DFT results

KTaO3 (Pm-3m), -3% uniaxial strain along [111] | PBE (remark: doubtful: the result may have an error that comes from the set-up or the analysis) | effective mass of electrons: 0.40 mₑ; vs experiment: unstrained KTaO3 (perovskite, Pm-3m): electron mass = 0.8 m_e (density-of-states, Seebeck coefficient)
CoCrCl6 (cobalt chromium chloride), ultrathin sheet, +1% uniaxial strain along a shortest lattice vector | PBEsol | average nearest-neighbor distance: 2.242 angstrom | thickness between the outermost atoms: 2.574 angstrom | shortest Cl nearest-neighbour distance: 2.230 angstrom | distance from chlorine to the furthest atom in its first coordination sphere: 2.319 angstrom | in-plane transverse strain: -0.254 %
orthorhombic Zn3S2Se (Imm2), -1% biaxial strain in the (010) plane | PBEsol | calculated electronic band gap: 1.70 eV
tetragonal MgPbO2 (magnesium lead oxide) (P4/nmm), -0.8% uniaxial strain along [001] | LAK | V/N: 18.8 Å³/atom
cubic LaTiO3 (Pm-3m), at 3 GPa | rSCAN | density of electronic states g(E) within roughly 0.2 eV on either side of the Fermi level: 0.390 states/eV per atom
monoclinic BaSn3O4 (barium tin oxide) (Cm) | PBE (remark: doubtful) | orientationally averaged effective hole mass (harmonic average): 1.239 mₑ
monoclinic Al2In4P3Sb3 (Cm) | r2SCAN | lattice parameter a: 15.85 angstrom | b lattice parameter: 4.277 angstrom | c-axis length: 10.34 angstrom | mass per unit volume: 4.787 g cm⁻³ | average nearest-neighbor distance: 2.570 angstrom | β (conventional cell): 106.0 deg
cubic HfFe2 intermetallic (Fd-3m) | PW91 | total magnetic moment per atom: 0.99 Bohr magnetons per atom; vs experiment: saturation moment per atom = 1.12 μB (4.2 K, saturation magnetization)
Fe2CoZn (P4/mmm) | revPBE | total magnetic moment per atom: 1.66 Bohr magnetons per atom
CrTa2CN2 (Imm2) | PBEsol | mass per unit volume: 12.48 g cm⁻³ | average nearest-neighbor distance: 2.090 angstrom | lattice parameter a: 3.061 angstrom | b lattice parameter: 4.300 angstrom | c-axis length: 9.177 angstrom | mean Ta-site bond distance (CN = 6): 2.172 angstrom
chlorargyrite (AgCl), +3% uniaxial strain along [001], other dimensions held | r2SCAN | static relative permittivity: 13.2; vs experiment: unstrained AgCl (cerargyrite, Fm-3m): static permittivity = 12.3
SnI2 (tin iodide), ultrathin sheet | PBE0@PBE | E_vac − E_CBM: 3.40 eV
Au4Ag5In3 (P3m1) | PBEsol | V/N: 17.9 Å³/atom
BiInS2Te (Imm2), at 4 GPa | LDA | effective mass of electrons: 0.28 mₑ
monoclinic Ge3Si3N8 (Pm), +1.6% biaxial strain in the (001) plane | r2SCAN | lattice parameter a: 7.935 angstrom | b lattice parameter: 3.041 angstrom | c-axis length: 7.801 angstrom | mass per unit volume: 4.245 g cm⁻³ | average nearest-neighbor distance: 1.775 angstrom | shortest Ge nearest-neighbour distance: 1.814 angstrom
Si7C6Ge (Cm), at 8 GPa | PBEsol | density of electronic states g(E) within roughly 0.4 eV on either side of the Fermi level: 0.161 states/eV per atom
rhombohedral AlH3 (aluminum hydride) (R-3c), +2% uniaxial strain along [0001], other dimensions held | PBE (remark: doubtful) | orientationally averaged effective hole mass (harmonic average): 2.453 mₑ
La2GeSiO7 (Cm) | PBE | effective mass of electrons: 0.56 mₑ
cubic Sr2InTaO6 (strontium indium tantalum oxide) (Fm-3m) | WC | calculated electronic band gap: 4.26 eV; vs experiment: Sr2InTaO6 (P21/c): band gap = 3.84 eV (powder, diffuse reflectance)
trigonal GaIn3Se3S (P3m1), -1.2% biaxial strain in the (0001) plane | PBE+D3(BJ) (remark: without LO-TO splitting) | top zone-centre optical mode: 282 1/cm
trigonal Mo4STe7 (P3m1), -2.4% biaxial strain in the (0001) plane | rev-vdW-DF2 | direction-averaged in-plane stress σip (positive for tension): -4.168 GPa
orthorhombic SnSiO4 (Cmmm) | PW91 | formation energy from the elements: -2.01 eV atom⁻¹
GaAlPAs (P3m1), -1% biaxial strain in the (0001) plane | HSE06@PBE | calculated electronic band gap: 1.77 eV
K3TaO8 (I-42m), +1.5% biaxial strain in the (001) plane | r2SCAN+D3(BJ)-ATM | orientationally averaged effective hole mass (harmonic average): 3.983 mₑ | strain energy Es: 2.205 meV/atom | direction-averaged in-plane stress σip (positive for tension): 1.544 GPa